Simulation summary

compound & symmetry & case & functional & remark & result & experimental value \\
\hline
MoWS$_4$ & - & 2D sheet, uniaxial strain ε$_{xx}$ = +1.6%, x ∥ shortest lattice vector & revPBE & - & ionization potential 5.70 eV & - \\
Ga$_3$In$_2$N$_5$ & C2 & under uniaxial strain of -2% in the [010] direction & LDA & - & m$_h$* (harmonic average over directions) 0.197 m_0 & - \\
Fe6PtNi & P4/mmm & - & SCAN & - & magnetization M 2.27 Bohr magnetons per atom & - \\
Cr2O3 & R-3c & - & RPBE & - & magnetization M 0.00 Bohr magnetons per atom & - \\
SnGe$_6$Pb & Pm & (100)-plane biaxial strain: -1% & MACE-MPA-0 (machine-learned potential) & - & energy difference ΔE with respect to the unstrained lattice 1.792 meV per atom; average in-plane stress (tensile positive) -1.088 GPa & - \\
AlGa$_7$N$_8$ & Cm & under uniaxial strain of -1.5% in the [010] direction & GGA-PBE & - & mean atomic volume 11.5 Å3/atom & - \\
NbTaN$_2$ & P$\bar{6}$ & (0001) in-plane biaxial strain of -2.4%, no out-of-plane cell relaxation & GGA-PBE & - & D(E) averaged from about 0.4 eV below to about 0.4 eV above E$_F$ 0.133 states/eV per atom; average in-plane stress (tensile positive) -18.77 GPa & - \\
Ni$_5$Hf & F$\bar{4}$3m & - & LDA & - & ΔH$_f$ -0.37 eV/atom & - \\
SnSiO$_4$ & Cmmm & (100)-plane biaxial strain: +0.8% & GGA-PBE & - & mean atomic volume 10.3 Å3/atom & - \\
Co$_2$Ti$_2$GeSi & Pmn2$_1$ & - & GGA-PBE & - & D(E) averaged from about 0.4 eV below to about 0.4 eV above E$_F$ 0.801 states/eV per atom & - \\
scheelite HfGeO$_4$ & - & - & GGA-PBEsol & doubtful & m$_h$* (harmonic average over directions) 1.376 m_0 & - \\
CrNbN$_2$ & P3m1 & constrained to the NbVN$_2$ lattice & r²SCAN & - & D(E) averaged from about 0.2 eV below to about 0.2 eV above E$_F$ 0.410 states/eV per atom; average band velocity magnitude at E$_F$ 3.373 10⁵ m/s; spin polarisation of the electronic states near the Fermi level 12.39 %; maximum site-projected spin moment 2.108 Bohr magnetons & - \\
Ga$_7$As$_3$Sb$_4$ & Cm & - & r²SCAN & doubtful: the gap is so narrow that the bands may be inverted & m$_h$* (harmonic average over directions) 0.056 m_0 & - \\
Ga$_2$TeSe & P$\bar{6}$m2 & under uniaxial strain of -0.8% in the [1$\bar{1}$00] direction & PBEsol+D3(BJ) & - & mean atomic volume 25.6 Å3/atom & - \\
CuPt-ordered In2PAs & R3m & - & GGA-PBE & - & mean atomic volume 27.9 Å3/atom & - \\
Al$_5$Cu$_4$Ag$_3$ & Cmm2 & at p = 5 GPa & GGA-PBEsol & - & mean atomic volume 14.3 Å3/atom & - \\
Pd3Co3Si2Ge & Pm & - & revTPSS & - & magnetization M 0.27 Bohr magnetons per atom & - \\
ZnHg$_4$S$_5$ & R3m & (10$\bar{1}$0)-plane biaxial strain: -1.6% & Stillinger-Weber (force field) & - & energy difference ΔE with respect to the unstrained lattice 4.471 meV per atom; average in-plane stress (tensile positive) -1.898 GPa & - \\
lacunar spinel AlMo$_4$S$_8$ & F$\bar{4}$3m & (001) in-plane biaxial strain of +1.5%, no out-of-plane cell relaxation & LDA & - & maximum site-projected spin moment 0.001 Bohr magnetons & - \\
Mo$_4$S$_4$SeTe$_3$ & Cm & - & SevenNet-l3i5+D3(BJ) (machine-learned potential) & - & ΔH$_f$ -0.65 eV/atom & - \\
double perovskite MoZnBa$_2$O$_6$ & - & - & MACE-MPA-0 (machine-learned potential) & without LO-TO splitting & highest-frequency Γ mode without LO–TO splitting 735 cm-1 & highest zone-centre phonon 785 cm⁻¹ (powder, Raman) \\
PtRb$_2$C$_2$ & P$\bar{3}$m1 & - & r2SCAN+rVV10 & - & electron band mass 0.29 m_0 & - \\
MoSb & P6$_3$/mmc & constrained to the CrSb lattice & LDA & - & D(E) averaged from about 0.2 eV below to about 0.2 eV above E$_F$ 1.000 states/eV per atom; average band velocity magnitude at E$_F$ 3.436 10⁵ m/s; maximum site-projected spin moment 0.000 Bohr magnetons & - \\
AlZr$_3$HfYN$_2$ & P3m1 & - & GGA-PBEsol & - & mean atomic volume 17.4 Å3/atom & - \\